DFT results

formula, space group, theory, remark, result, lab value
InTiSc2O6, R3, MACE-MPA-0 (machine-learned potential), -, Hill shear modulus 62.28 GPa; Young's modulus (Voigt–Reuss–Hill average) 164.9 GPa; single-crystal elastic constant C11 247.1 GPa; single-crystal elastic constant C12 127.2 GPa; single-crystal elastic constant C13 107.6 GPa; single-crystal elastic constant C33 231.9 GPa, -
ordered GaAs0.25Sb0.75, I-42m, PET-OMat-S (machine-learned potential), -, Hill shear modulus 30.28 GPa; Young's modulus (Voigt–Reuss–Hill average) 74.80 GPa; single-crystal elastic constant C11 75.39 GPa; single-crystal elastic constant C12 33.06 GPa; single-crystal elastic constant C13 33.04 GPa; single-crystal elastic constant C33 74.73 GPa, -
Ni2Mg, Pnma, PET-OMat-S (machine-learned potential), -, Hill shear modulus 52.68 GPa; Young's modulus (Voigt–Reuss–Hill average) 137.8 GPa; isotropic Poisson ratio (VRH) 0.308; polycrystalline P-wave velocity 5.531 km/s; polycrystalline transverse sound velocity 2.916 km/s; Debye temperature derived from elastic moduli 416.5 K, -
PtMnO4, C2/m, rev-vdW-DF2, -, Hill shear modulus 45.17 GPa; Young's modulus (Voigt–Reuss–Hill average) 111.7 GPa; maximum spin magnetic moment on a single atom 2.833 Bohr magnetons; isotropic Poisson ratio (VRH) 0.236, -
GeIBr2, C2/m, PET-OMAD-S+D3(BJ) (machine-learned potential), -, Hill shear modulus 4.43 GPa; Young's modulus (Voigt–Reuss–Hill average) 11.67 GPa; isotropic Poisson ratio (VRH) 0.317, -
NbCo6Ag5, Cmmm, DFT-r2SCAN, doubtful, Hill shear modulus 48.79 GPa; Young's modulus (Voigt–Reuss–Hill average) 130.0 GPa; isotropic Poisson ratio (VRH) 0.332; polycrystalline P-wave velocity 4.535 km/s; polycrystalline transverse sound velocity 2.274 km/s; Debye temperature derived from elastic moduli 311.7 K, -
CuInTe2 (copper indium telluride), Pmn2_1, DFT-PBEsol, -, Hill shear modulus 17.88 GPa; Young's modulus (Voigt–Reuss–Hill average) 47.81 GPa; ΔE relative to I-42d 46.23 meV atom⁻¹; isotropic Poisson ratio (VRH) 0.337; polycrystalline P-wave velocity 3.465 km/s; polycrystalline transverse sound velocity 1.718 km/s, "CuInTe2 (I-42d): longitudinal speed of sound = 3.52 km/s (at room temperature, by ultrasonic pulse-echo, on a polycrystal), transverse speed of sound = 1.85 km/s (at room temperature, by ultrasonic pulse-echo, on a polycrystal); CuInTe2 (chalcopyrite, I-42d): Young's modulus = 64 GPa (ultrasound); CuInTe2 (I-42d): Poisson's ratio = 0.313"
Tl2Se5, C2/m, PET-MAD-S 1.6 (machine-learned potential), -, Hill shear modulus 8.60 GPa; Young's modulus (Voigt–Reuss–Hill average) 23.05 GPa; isotropic Poisson ratio (VRH) 0.340; polycrystalline P-wave velocity 2.296 km/s; polycrystalline transverse sound velocity 1.131 km/s; Debye temperature derived from elastic moduli 124.0 K, -